Calculated properties

ordered In₀.₅Ga₀.₅Sb (space group Cm)
functional: MACE-MPA-0 (machine-learned potential)
remark: without LO-TO splitting
highest zone-center phonon frequency: 196 cm-1

Al₂CoRu (space group Fm3̄m), -2.4% [111] uniaxial strain
functional: PET-OMat-S (machine-learned potential)
remark: without LO-TO splitting
highest zone-center phonon frequency: 366 cm-1

rock-salt ClLi
functional: PBE+D3(BJ)
remark: without LO-TO splitting
highest zone-center phonon frequency: 225 cm-1
observed: ClLi (Fm-3m): highest zone-centre phonon = 201 cm⁻¹ (film, far-infrared transmission)

CeMg2Si2-type As₂BaPd₂
functional: PBE
remark: without LO-TO splitting
highest zone-center phonon frequency: 207 cm-1

hcp Mo
functional: MACE-MPA-0 (machine-learned potential)
remark: without LO-TO splitting
highest zone-center phonon frequency: 218 cm-1

CoMnNi₆ (space group P4/mmm)
functional: PET-OMat-S (machine-learned potential)
remark: without LO-TO splitting
highest zone-center phonon frequency: 285 cm-1

Ga₂InO₆Y (space group P3̄m1)
functional: MACE-MPA-0 (machine-learned potential)
remark: without LO-TO splitting
highest zone-center phonon frequency: 671 cm-1

AuScZn2 (space group Fm-3m)
functional: r²SCAN
remark: without LO-TO splitting
highest zone-center phonon frequency: 249 cm-1

ReO3-type O₃W, (001)-plane biaxial strain: +1%, cell clamped out of plane
functional: PBE
remark: without LO-TO splitting
highest zone-center phonon frequency: 553 cm-1

Nb₂Se₅ (space group Pbam)
functional: PBEsol
remark: without LO-TO splitting
highest zone-center phonon frequency: 322 cm-1

ordered Mg₀.₇₅Zn₀.₂₅Se (space group Cmmm)
functional: PBE+D3
remark: without LO-TO splitting
highest zone-center phonon frequency: 325 cm-1

1T-SnSe2 (space group P-3m1), +0.5% uniaxial strain along [1-100]
functional: MACE-MPA-0+D3(BJ) (machine-learned potential)
remark: without LO-TO splitting
highest zone-center phonon frequency: 212 cm-1